First-principles data

- MnP-type PdSi, at 1.5 GPa: DFT (PBE) DOS near EF (about ±0.2 eV) 0.236 states/eV per atom
- rhombohedral RuCo3Si4 (R3, #146), under biaxial strain of +1% in the (0001) plane: r2SCAN+rVV10 DOS near EF (about ±0.2 eV) 0.469 states/eV per atom, spin polarization ratio near the Fermi energy -46.13 %, largest atomic spin magnetic moment 0.545 μB
- tetragonal MnCo3 (P4/mmm, #123), under biaxial strain of +1% in the (001) plane: revPBE DOS near EF (about ±0.2 eV) 0.931 states/eV per atom, Fermi velocity averaged over the Fermi surface 2.280 10⁵ m/s, spin polarization ratio near the Fermi energy -65.57 %, largest atomic spin magnetic moment 3.292 μB, ΔE vs. the undeformed cell 1.405 meV/atom, mean in-plane normal stress in the tension-positive convention 1.345 GPa [experimental value: unstrained Co0.75Mn0.25 (alloy, Fm-3m): ordered moment 0.6 μB (for Co, average moment)]
- trigonal FePtNi2 (P3m1, #156): RPBE DOS near EF (about ±0.2 eV) 1.217 states/eV per atom, Fermi velocity averaged over the Fermi surface 2.566 10⁵ m/s, spin polarization ratio near the Fermi energy -69.31 %, largest atomic spin magnetic moment 2.834 μB
- orthorhombic CdSnSbCl (Amm2, #38): DFT (PBE) DOS near EF (about ±0.2 eV) 0.294 states/eV per atom, Fermi velocity averaged over the Fermi surface 7.458 10⁵ m/s
- rhombohedral Fe2Co4AgSi (R-3m, #166): DFT (PBEsol) DOS near EF (about ±0.2 eV) 0.438 states/eV per atom, spin polarization ratio near the Fermi energy 0.31 %, largest atomic spin magnetic moment 2.651 μB
- trigonal CdGeN2 (P3m1, #156), +3% biaxial strain in (0001), no Poisson relaxation: DFT (PBE) DOS near EF (about ±0.2 eV) 0.167 states/eV per atom, Fermi velocity averaged over the Fermi surface 1.747 10⁵ m/s, ΔE vs. the undeformed cell 16.66 meV/atom, mean in-plane normal stress in the tension-positive convention 6.374 GPa
- monoclinic TiMo7 (C2/m, #12): DFT-LDA DOS near EF (about ±0.2 eV) 0.499 states/eV per atom
- TiPdTe4 (P-3m1), on the lattice of HfPdTe4: r2SCAN+rVV10 DOS near EF (about ±0.2 eV) 0.449 states/eV per atom
- tetragonal Hf4TaC5 (I4/mmm, #139): DFT-LDA DOS near EF (about ±0.2 eV) 0.186 states/eV per atom
- ZrCrN2 (R-3m): WC DOS near EF (about ±0.2 eV) 0.210 states/eV per atom, Fermi velocity averaged over the Fermi surface 6.246 10⁵ m/s, spin polarization ratio near the Fermi energy -88.52 %, largest atomic spin magnetic moment 2.011 μB
- trigonal Pt2Pd3Ge2V3 (P3m1, #156): optB86b-vdW DOS near EF (about ±0.2 eV) 1.133 states/eV per atom, spin polarization ratio near the Fermi energy 18.34 %, largest atomic spin magnetic moment 1.350 μB